Fe$_2$Ni (P-3m1, trigonal) (+1.5% biaxial strain in the (10-10) plane) was studied in PET-OMat-S (machine-learned potential), where its volume equals 12 Å³/atom.
Within PBE+D3(BJ), GeSSe (P3m1, trigonal) is found to have a volume of 21 Å³/atom.
MnFe (P4/mmm, tetragonal) (+2.4% uniaxial strain along [001]) was studied in r2SCAN meta-GGA (remark: doubtful), where its volume equals 10 Å³/atom.
Within DFT (PBE), PbVO$_2$Se (P4/mmm, tetragonal) is found to have a volume of 16 Å³/atom.
Ag$_2$FCl (R-3m, rhombohedral) was studied in PET-MAD-S 1.6 (machine-learned potential), where its volume equals 18 Å³/atom.
Within MACE-MPA-0 (machine-learned potential), Ca$_3$Zn$_4$As$_4$ (Immm, orthorhombic) is found to have a volume of 21 Å³/atom.
KFeCr2O8 (C2/m) (-1% biaxial strain in the (001) plane) was studied in DFT (PBE), where its volume equals 16 Å³/atom.
NbRu$_2$Ir (Fm-3m, cubic) was studied in SevenNet-0 (machine-learned potential), where its volume equals 15 Å³/atom.
Hf$_2$ZrSe$_4$Te$_2$ (C2/m, monoclinic) (+3.6% biaxial strain in the (100) plane) was studied in PBE+D3(BJ), where its volume equals 27 Å³/atom.
KCuH$_2$O$_2$ (Amm2, orthorhombic) (at 6 GPa) was studied in DFT (PBE), where its volume equals 11 Å³/atom.
Within DFT (PBE), SrCr$_2$Ga$_3$ (Cmcm, orthorhombic) is found to have a volume of 19 Å³/atom.
Zr$_6$NiTe$_2$ (P-62m, hexagonal) was studied in SCAN, where its volume equals 21 Å³/atom.
Within MACE-MPA-0 (machine-learned potential), Co$_3$Sn$_2$S$_2$ (R-3m, rhombohedral) (+0.5% biaxial strain in the (0001) plane) is found to have a volume of 16 Å³/atom. As measured, unstrained Co3Sn2S2 (R-3m) has a volume of 15.54 Å³/atom (diffraction).
PbSnO$_3$ (R3c, rhombohedral) was studied in DFT (PBEsol), where its volume equals 14 Å³/atom. Experiment gives PbSnO3 (Fd-3m) a volume of 15.39 Å³/atom (diffraction).
Within DFT (PBE), AsAlNP (R3m) is found to have a volume of 17 Å³/atom.
Bi$_2$PbSnO$_6$ (R-3, rhombohedral) was studied in MACE-MPA-0 (machine-learned potential), where its volume equals 17 Å³/atom.
Within MACE-MPA-0 (machine-learned potential), Ti$_2$AlN$_3$ (P6$_3$mc, hexagonal) is found to have a volume of 11 Å³/atom.
Within DFT (PBE), Ni is found to have a volume of 11 Å³/atom. When it is measured, the volume is 10.94 Å³/atom (293 K, diffraction).
ordered Ge$_{0.5}$Sn$_{2.5}$N$_4$ (F-43m, cubic) was studied in PET-OMat-S (machine-learned potential), where its volume equals 13 Å³/atom.
NaAg2PS4 (I-42m) was studied in SevenNet-l3i5 (machine-learned potential), where its volume equals 23 Å³/atom.
Within DFT (PBE), Ta3W4Ag (Pm) (at 5 GPa) is found to have a volume of 17 Å³/atom.
LiPb$_2$O$_6$I (Fm-3m, cubic) was studied in DFT (PBEsol), where its volume equals 12 Å³/atom.
Within DFT-LDA, Zn$_2$InAlO$_5$ (P6$_3$/mmc, hexagonal) (-1% biaxial strain in the (0001) plane) is found to have a volume of 11 Å³/atom.
GaAlO3 (Pm-3m) was studied in r2SCAN meta-GGA, where its volume equals 10 Å³/atom.